AlGaIn2P2As2 in P1, no. 1; PBE; mean atomic volume 24.9 A^3/atom
rhodium(III) oxide (Rh$_2$O$_3$) in R$\bar{3}$c, (0001) biaxial strain, ε = -0.8%; HSE06@PBE; calculated energy band gap 2.00 eV [measured: unstrained Rh2O3 (I, R-3c): band gap 1.4 eV]
AlGaSb$_2$ in Cm, (001) biaxial strain, ε = +1.6%; PET-MAD-S 1.6 (machine-learned potential); mean atomic volume 29.8 A^3/atom
HgCaH$_3$F in Amm2; PBE+D3(BJ); density of states within about 0.2 eV of the Fermi energy 0.147 states/eV per atom
Nb$_4$TaN$_5$ in P$\bar{6}$m2; LDA; density of states within about 0.2 eV of the Fermi energy 0.100 states/eV per atom
MoW$_3$S$_2$Se$_6$ in Pm, uniaxial strain ε = -1.5% along [010]; PBE+D3(BJ); strain energy per atom 2.888 meV per atom; uniaxial stress (+ tensile, − compressive) -3.179 GPa
In2O3 in Pbcn; WC; calculated energy band gap 0.64 eV [measured: In2O3 (Ia-3): band gap 2.61 eV (indirect)]
TiZrHf$_2$O$_8$ in Cmmm; LAK; reciprocal of the direction-averaged inverse hole effective mass 2.073 m0
AuSrH3 in Pm-3m; PBEsol; density of states within about 0.2 eV of the Fermi energy 0.145 states/eV per atom
zirconium disulfide (ZrS$_2$) in Pca2$_1$; PBEsol; crystallographic density D$_x$ 4.421 g cm⁻³; mean NN distance 2.515 Å; unit-cell edge length a 6.378 Å; length of lattice vector b 6.014 Å; cell length c 6.085 Å; minimum distance from Zr to any other atom 2.470 Å [measured: ZrS2 (hexagonal, P-3m1): density 3.82 g/cm³ (theoretical density)]
Ge$_2$BiSbTeSe$_4$ in Cm, (100) biaxial strain, ε = -2.4%; PBEsol (remark: doubtful); strain energy per atom 11.69 meV per atom
L12 AuPd$_3$ in Pm$\bar{3}$m; PBEsol; mean atomic volume 15.2 A^3/atom
MnCo$_2$Fe$_3$ in P4/mmm; PBE; density of states within about 0.2 eV of the Fermi energy 0.891 states/eV per atom; spin polarisation near the Fermi level 3.69 %; maximum atom-resolved spin moment 2.756 μB
CaHfAg2Sn4 in P4/mmm, -0.5% uniaxial strain along [110]; PBEsol; strain averaged over the two transverse directions 0.135 %
AgNaCl$_2$ in P3m1; PET-OMat-S (machine-learned potential); compression modulus 32 GPa
Ta$_2$LiKSe$_6$ in R3; PBEsol (remark: doubtful: the gap is so narrow that the bands may be inverted); electron effective mass 0.37 m0
antiperovskite InY$_3$C, (110) biaxial strain, ε = +1.2%; r²SCAN; crystallographic density D$_x$ 5.388 g cm⁻³; mean NN distance 2.671 Å; shortest In nearest-neighbour distance 3.461 Å; maximum distance from In to its first-shell neighbors 3.520 Å; strain along the (110) plane normal -0.484 %
CuMg$_4$O$_5$ in I4/m; PBE; crystallographic density D$_x$ 4.148 g cm⁻³; mean NN distance 2.108 Å; unit-cell edge length a 6.747 Å; cell length c 4.235 Å; average Cu-site bond length (6 nearest neighbors) 2.152 Å
Ga$_2$InAlO$_6$ in P$\bar{3}$m1, (0001) biaxial strain, ε = -0.5%; PBEsol+D3 (remark: doubtful); reciprocal of the direction-averaged inverse hole effective mass 1.629 m0
gold(I) sulfide (Au$_2$S) in Pn$\bar{3}$m, under 3 GPa; HSE06; calculated minimum vertical band gap 2.755 eV
Sc4YAlN6 in C2; PBE; calculated minimum vertical band gap 1.063 eV
MnPtPdNi in Pmmm; PBE; net magnetization 1.17 μB/atom
rock-salt ScP in Fm-3m; PBEsol; crystallographic density D$_x$ 3.483 g cm⁻³; mean NN distance 2.626 Å; unit-cell edge length a 5.251 Å; average P-site bond length (6 nearest neighbors) 2.626 Å [measured: density 3.365 g/cm³ (NaCl type, powder, x-ray density), a = 5.312 Å (X-ray diffraction)]
MgCd$_6$SeTe$_6$ in Cm; r²SCAN; electron effective mass 0.11 m0